First-principles data

When AlIn4AgTe8 [P-42m, #111] is calculated with r2SCAN+rVV10, the average volume per atom is 34.3 Å^3/atom. When Ti3O3N2 [Cmc2_1, #36] is calculated with DFT-r2SCAN, the average volume per atom is 11.5 Å^3/atom. We ran DFT-r2SCAN on NbZrBi3O9 [P2_1, #4] and found that its average volume per atom is 14.2 Å^3/atom. We ran DFT-r2SCAN on B1 AgCl and found that its average volume per atom is 21.3 Å^3/atom. When AgCl (Fm-3m) is measured, the volume is 21.33 Å³/atom (diffraction). When Ga4CdAs4S [R3m, #160] is calculated with DFT-r2SCAN, the average volume per atom is 23.2 Å^3/atom. When Sr6TiO8 [Fm-3m] is calculated with DFT-r2SCAN, the average volume per atom is 16.8 Å^3/atom. We ran DFT-r2SCAN on LaB2C2 [P4/mbm, #127] and found that its average volume per atom is 11.6 Å^3/atom. When LaB2C2 (P4/mbm) is measured, the volume is 11.55 Å³/atom (diffraction). When AgV2F12 [P-1] is calculated with r2SCAN+rVV10, the average volume per atom is 12.8 Å^3/atom. When AgThPO [P4/nmm, #129] is calculated with DFT-r2SCAN, the average volume per atom is 17.4 Å^3/atom. When Sn2Cd2SbP3 [C2, #5] is calculated with r2SCAN+rVV10, the average volume per atom is 27.3 Å^3/atom. When BiSr4O7 [P2_1, #4] is calculated with DFT-r2SCAN, the average volume per atom is 16.2 Å^3/atom. We ran r2SCAN+rVV10 on TaClF8 [Pcca, #54] and found that its average volume per atom is 14.4 Å^3/atom. In experiments on it, the volume is 15.48 Å³/atom (diffraction). We ran DFT-r2SCAN on CaRb2H4 [I4/mmm, #139] and found that its average volume per atom is 21.2 Å^3/atom. Measurements on it find a volume of 21.43 Å³/atom (diffraction). We ran DFT-r2SCAN on In3CsF10 [Pmma, #51] and found that its average volume per atom is 15.4 Å^3/atom. We ran r2SCAN+rVV10 on Mo3Te2Se4 [P3m1, #156] and found that its average volume per atom is 22.9 Å^3/atom. We ran DFT-r2SCAN on SrTi2O5 [Cmcm] and found that its average volume per atom is 12.2 Å^3/atom. In the lab, SrTi2O5 (Cmm2) shows a volume of 24.65 Å³/atom (diffraction). We ran r2SCAN+rVV10 on SnSe2 [I-42d, #122] and found that its average volume per atom is 30.5 Å^3/atom. Measurements on SnSe2 (P-3m1) find a volume of 25.74 Å³/atom (diffraction). When Hf3C2N [P-3m1, #164] is calculated with DFT-r2SCAN, the average volume per atom is 12.2 Å^3/atom. When MgBiO2F [P4mm, #99] is calculated with r2SCAN+rVV10, the average volume per atom is 13.9 Å^3/atom. We ran DFT-r2SCAN on Be2SnSiAs4 [I-4] and found that its average volume per atom is 20.6 Å^3/atom. When MoGdO4 [I4_1/amd, #141] is calculated with r2SCAN+U, the average volume per atom is 14.8 Å^3/atom. We ran DFT-r2SCAN on Zr3AlN [Cmcm] and found that its average volume per atom is 17.5 Å^3/atom. We ran r2SCAN+U on WMoF6 [R-3] and found that its average volume per atom is 14.2 Å^3/atom. We ran r2SCAN+rVV10 on GeAs4Se7 [P-3m1, #164] and found that its average volume per atom is 22.9 Å^3/atom. We ran DFT-r2SCAN on CuNb3O8 [P21/c] and found that its average volume per atom is 11.6 Å^3/atom. When it is measured, the volume is 11.67 Å³/atom (diffraction). We ran DFT-r2SCAN on BeCd2O3 [Cmc2_1, #36] and found that its average volume per atom is 12.1 Å^3/atom. When HgPb2O2Cl2 [C2/m, #12] is calculated with r2SCAN+rVV10, the average volume per atom is 21.5 Å^3/atom. When ZnCuLaP2 [P3m1, #156] is calculated with DFT-r2SCAN, the average volume per atom is 19.3 Å^3/atom. We ran DFT-r2SCAN on Pd2B [Pnnm, #58] and found that its average volume per atom is 12.7 Å^3/atom. When it is measured, the volume is 12.47 Å³/atom (diffraction). We ran DFT-r2SCAN on AlVMoO7 [Pnma] and found that its average volume per atom is 14.0 Å^3/atom. In the lab, it shows a volume of 13.99 Å³/atom (293 K, diffraction). We ran DFT-r2SCAN on GeO2 [Ama2, #40] and found that its average volume per atom is 16.3 Å^3/atom. In experiments on GeO2 (P42/mnm), the volume is 9.21 Å³/atom (diffraction). We ran DFT-r2SCAN on Ba3Ti3O12B2 [P-62m, #189] and found that its average volume per atom is 12.8 Å^3/atom. Experimentally, it has a volume of 13.03 Å³/atom (diffraction).